Computed values

With r2SCAN, we obtain for Ni9RuCu2 (P-3m1) a bulk modulus of 211 GPa. With r2SCAN, we obtain for Ti5V2B6C3 (Cmmm) a bulk modulus of 261 GPa. With r2SCAN, we obtain for Hf3N4 (C2/m) a bulk modulus of 208 GPa. Experiment gives Hf3N4 (I-43d) a bulk modulus of 227 GPa (powder, compression measurements). Calculations on Hf4ZrC5 (I4/m) with r2SCAN yield a bulk modulus of 243 GPa. With r²SCAN+rVV10, we obtain for Ra2Ba2O(O2)3 (P4/nmm) a bulk modulus of 76 GPa. With r2SCAN, we obtain for BaAgP (P6_3/mmc) a bulk modulus of 56 GPa. With r²SCAN+rVV10, we obtain for SrRuGe (P4/nmm) a bulk modulus of 53 GPa. With r2SCAN, we obtain for CsTi12Mo3C12O6 (P-62m) a bulk modulus of 124 GPa.